DFT results

Within r²SCAN+rVV10, B2 RuAl (Pm-3m) ((001)-plane biaxial strain: +2%) is found to have a calculated band gap of 0.00 eV. As measured, unstrained RuAl (Pm-3m) has a band gap of 0 eV (metallic, no gap). A free-standing 2D crystal of ordered SnS1.25Se0.75 (uniaxial strain εyy = -1%, y in-plane and ⊥ shortest lattice vector) was studied in DFT (LDA), where its energy relative to the unstrained cell equals 0.973 meV/atom and its uniaxial stress, positive in tension equals -0.706 N/m. PtNiGe2 (Pmn21) (-1% uniaxial strain along [010]) was studied in DFT-PBE, where its density of states within about 0.2 eV of the Fermi level equals 0.327 states/eV per atom. Within PET-MAD-S 1.6 (machine-learned potential), BeNi (Pm-3m) (-0.8% biaxial strain in the (001) plane) (remark: without LO-TO splitting) is found to have a highest zone-center phonon of 504 cm-1. Within HSE06@PBE, HfGeSi2O8 (C2) is found to have a calculated band gap of 6.26 eV. Within MACE-MPA-0 (machine-learned potential), SrBaHfSnO6 (P4/mmm) is found to have a shear modulus (Hill average) of 90.29 GPa, a Young's modulus (Hill average) of 224.6 GPa, an elastic constant C11 of 283.5 GPa, an elastic constant C12 of 78.09 GPa, an elastic constant C13 of 77.27 GPa and an elastic constant C33 of 282.0 GPa. hexagonal NiCu (P-6m2) (-3% biaxial (0001) strain at constant perpendicular cell length) was studied in DFT-PBEsol (remark: doubtful), where its mean distance to the nearest neighbour equals 2.400 Å, its shortest distance from Cu to its first shell of neighbours equals 2.400 Å and its longest distance from Cu to its first shell of neighbours equals 2.512 Å. Within HSE03, a free-standing 2D crystal of ordered W0.5Mo0.5S2 is found to have a calculated smallest direct gap of 2.215 eV. TiNiP (Pnma) was studied in DFT-PBE, where its formation energy equals -1.08 eV/atom. Within DFT-PBE, Zn3SSeTe (P3m1) (-0.75% biaxial strain in the (0001) plane) is found to have a calculated band gap of 0.29 eV. rhombohedral CrZrCN (R3m) ((0001)-plane biaxial strain: -0.5%) was studied in r²SCAN+rVV10 (remark: not the ground state), where its calculated band gap equals 0.00 eV. Within DFT-PBEsol, OsCoNiSi6 (P3m1) is found to have a calculated band gap of 0.00 eV. Within PW91, 4H-Ag (P6_3/mmc) (initial symmetry P63/mmc) (remark: doubtful) is found to have a mean Fermi velocity of 13.66 10⁵ m/s. Within DFT-HSE06, a sheet of AgBr is found to have an electron affinity of 4.14 eV. Within HSE06@PBE, w-BN (P63mc) (-1.5% uniaxial strain along [0001]) is found to have a calculated band gap of 6.60 eV. Experiment gives unstrained BN (h-BN, P63/mmc) a band gap of 6.1 eV. Within PET-OMat-S (machine-learned potential), trigonal ordered Sn0.25Si0.75 (P3m1) is found to have a volume of 23.9 Å³/atom.